Crystal  Space group  Functional  Atomic volume [Å³/atom]  observed
Au$_2$Bi$_2$PdSb$_2$  No. 12  r2SCAN+rVV10  24  -
Lu$_2$O$_7$Si$_2$  No. 2  r2SCAN  12  Lu2O7Si2 (C2/m): volume 12.51 Å³/atom (293 K, diffraction)
Ga$_6$SnZn$_3$  No. 36  r2SCAN  19  -
Ge$_6$Mn$_7$Zr$_4$  No. 229  r2SCAN  16  -